Computed values

LAK run on ScGaAl2As4 (I4/mmm), on the lattice of ScInAl2As4 finished: N(E) within ~0.2 eV of E_F = 0.370 states/eV per atom
RPBE run on cubic perovskite lead metastannate finished: atomic volume = 14.6 Å^3/atom; vs measured: PbSnO3 (Fd-3m): volume 15.39 Å³/atom (diffraction)
hybrid DFT (HSE06) run on In2Te3 (indium(III) telluride), 2D form finished: computed energy gap = 0.00 eV
PBE+D3(BJ) run on InGaAlN3 (P3m1) finished: electron effective mass m* = 0.15 mₑ
DFT (PBEsol) run on SrLa2P2Cl2 (No. 9), -0.5% biaxial strain in the (001) plane finished: atomic volume = 25.4 Å^3/atom
DFT (LDA) run on α-manganese telluride (No. 194), -1.5% uniaxial strain along [0001] (remark: doubtful) finished: N(E) within ~0.2 eV of E_F = 0.320 states/eV per atom
DFT (PBE) run on SnCSi6 (No. 160) finished: atomic volume = 19.1 Å^3/atom
EAM (force field) run on TiW (No. 65), +1% biaxial strain in the (010) plane (remark: without LO-TO splitting) finished: highest Γ-point phonon frequency = 272 cm⁻¹
SevenNet-0 (machine-learned potential) run on simple cubic selenium, at 4.5 GPa finished: atomic volume = 21.5 Å^3/atom; vs measured: Se (P21/c) at ambient pressure: volume 30.13 Å³/atom (diffraction)
DFT (LDA) run on Pb2TiSnO6 (No. 25), +5.4% shear strain between [010] and [001] finished: computed energy gap = 2.13 eV
PW91 run on TaNbV2O10 (No. 38), +1% biaxial strain in the (001) plane finished: atomic volume = 16.1 Å^3/atom
DFT (PBE) run on HfFeP (No. 62) finished: max. atomic spin moment m_s = 0.000 μ_B
MS2 run on CsGa7 (No. 166), -4.5% uniaxial strain along [1-100] finished: atomic volume = 22.5 Å^3/atom; vs measured: unstrained CsGa7 (R-3m): volume 22.97 Å³/atom (diffraction)
DFT (r2SCAN) run on 4H-silicon carbide (No. 186), started as P63mc finished: computed energy gap = 2.58 eV; vs measured: band gap 3.26 eV (4H polytype)
DFT (PBE) run on Y2Mn2O7 (No. 227), spins alternating (001) planes (remark: doubtful: it includes the strain energy of another functional's geometry) finished: energy difference ΔE with respect to the ferromagnetically initialised state = 7.08 meV per Mn atom
rev-vdW-DF2 run on SnGeSe2 (Pmn21), -1.5% biaxial strain in the (010) plane finished: longest Sn bond length in the first coordination shell = 2.800 angstrom, ε_zz (z normal to the (010) plane) = 0.720 %
Stillinger-Weber (force field) run on HgCdS2 (No. 186), +2.25% shear strain between [0001] and [11-20] finished: strain energy E_s = 1.162 meV/atom, shear stress τ = 0.655 GPa
MACE-MPA-0 (machine-learned potential) run on MoFe2Al (No. 139), +0.75% biaxial strain in the (001) plane finished: atomic volume = 12.7 Å^3/atom
PET-MAD-S 1.6 (machine-learned potential) run on In2Ga2AlAs5 (No. 44), +2.4% biaxial strain in the (001) plane finished: strain energy E_s = 7.770 meV/atom, average in-plane stress (tensile positive) = 2.042 GPa
HSE06@PBE run on wurtzite cadmium sulfide (No. 186), +2.25% shear strain between [0001] and [1-100] finished: computed E_g (direct) = 2.101 eV; vs measured: unstrained CdS (hexagonal, P63mc): band gap 2.42 eV
DFT (PBE) run on W3AlMo2N6 (Cm), +0.75% shear strain between [001] and [010] finished: N(E) within ~0.4 eV of E_F = 0.323 states/eV per atom, strain energy E_s = 0.379 meV/atom, shear stress τ = 1.605 GPa
DFT (PBEsol) run on Cu2InAlO4 (No. 164) (remark: doubtful) finished: hole effective mass (harmonic mean over directions) = 3.291 mₑ
DFT (LDA) run on CuCoS2 (No. 166) (remark: doubtful: it includes the strain energy of another functional's geometry) finished: formation energy from the elements = -0.36 eV per atom
DFT (PBE) run on MgZnO2 (Cm), +3% shear strain between [100] and [010] finished: mean NN distance = 1.990 angstrom, shortest Zn–neighbor distance in the first coordination shell = 1.994 angstrom, longest Zn bond length in the first coordination shell = 2.022 angstrom